First-principles data

DFT-r2SCAN predicts that ZrAuIn (space group F-43m) has a volume of 22.6 Å³ per atom. DFT-PBEsol predicts that CaMg<sub>3</sub>Zn (space group P2<sub>1</sub>/m) has a volume of 24.0 Å³ per atom. MACE-MPA-0+D3(BJ) (machine-learned potential) predicts that Sr<sub>8</sub>S<sub>2</sub>TeSe<sub>5</sub> (space group Immm) has a volume of 30.0 Å³ per atom. MACE-MPA-0 (machine-learned potential) gives wolframite-type MgMoO4 (space group P2/c) a volume of 11.4 Å³ per atom. Experimentally, MgMoO4 (C2/m) has a volume of 13.23 Å³/atom (293 K, diffraction). DFT-PBEsol predicts that BaSr<sub>2</sub>CaS<sub>4</sub> (space group Cmmm) has a volume of 26.7 Å³ per atom. r2SCAN+D3(BJ) gives W3Mo2S6Se4 (space group Cm) a volume of 19.0 Å³ per atom. PET-OMat-S (machine-learned potential) gives V<sub>4</sub>W<sub>5</sub> (space group I4/mmm) a volume of 14.9 Å³ per atom. DFT-PBEsol predicts that Fe<sub>8</sub>Ni (space group I4/mmm) has a volume of 11.0 Å³ per atom. DFT-PBEsol predicts that Mg<sub>2</sub>Rh (space group C2/m) has a volume of 16.8 Å³ per atom. DFT-r2SCAN predicts that NiAuBi<sub>3</sub> (space group P2<sub>1</sub>/m) has a volume of 25.0 Å³ per atom. HISS gives RbKMoCl<sub>4</sub>Br<sub>2</sub> (space group C2) a volume of 30.3 Å³ per atom. DFT-HSE06 predicts that Mg<sub>2</sub>ZnV<sub>2</sub>O<sub>8</sub> (space group C2/m) has a volume of 11.0 Å³ per atom. MACE-MPA-0+D3(BJ) (machine-learned potential) gives In<sub>2</sub>TeSe (space group P-3m1) a volume of 32.7 Å³ per atom. PET-OMat-S (machine-learned potential) gives WRu<sub>3</sub>Al<sub>2</sub> (space group P4/mmm) a volume of 14.1 Å³ per atom. SevenNet-0 (machine-learned potential) predicts that Au<sub>2</sub>Cu (space group I4/mmm) has a volume of 16.1 Å³ per atom. BLYP gives Sc<sub>4</sub>CS<sub>3</sub> (space group Cmmm) a volume of 17.3 Å³ per atom. rev-vdW-DF2 gives Si<sub>4</sub>SeS<sub>3</sub> (space group P1) a volume of 22.7 Å³ per atom. r2SCAN-L predicts that Mg4SiGeO8 (space group P3m1) has a volume of 10.6 Å³ per atom. MACE-MPA-0 (machine-learned potential) predicts that TaRuCu2Pt2 (space group Imm2) has a volume of 14.5 Å³ per atom. DFT-r2SCAN predicts that TiHf2NbC4 (space group R3m) has a volume of 11.6 Å³ per atom. DFT-r2SCAN predicts that RhPdAs (space group P4/nmm) has a volume of 15.5 Å³ per atom. DFT-PBEsol gives HfZr<sub>7</sub>Pt<sub>2</sub>Cu<sub>2</sub> (space group Cm) a volume of 19.0 Å³ per atom. r2SCAN+D4 predicts that Rb<sub>2</sub>CaZn<sub>2</sub>Se<sub>3</sub>S (space group Cm) has a volume of 27.0 Å³ per atom. DFT-r2SCAN predicts that TiSnSb (space group Fddd) has a volume of 21.8 Å³ per atom. Experimentally, it has a volume of 21.56 Å³/atom (diffraction).